How well do first-principles methods describe La2Rh5B4 (Fmmm)?

Volume: calculated: r²SCAN 14.26 Å³/atom; PBEsol 13.93 Å³/atom; the RPA on the volume (on r²SCAN's orbitals) 14.17 Å³/atom; PET-OMAD-S (machine-learned potential) 13.93 Å³/atom; MACE-MPA-0 (machine-learned potential) 14.49 Å³/atom; PBE 14.4 Å³/atom | lab: 14.17 Å³/atom (diffraction)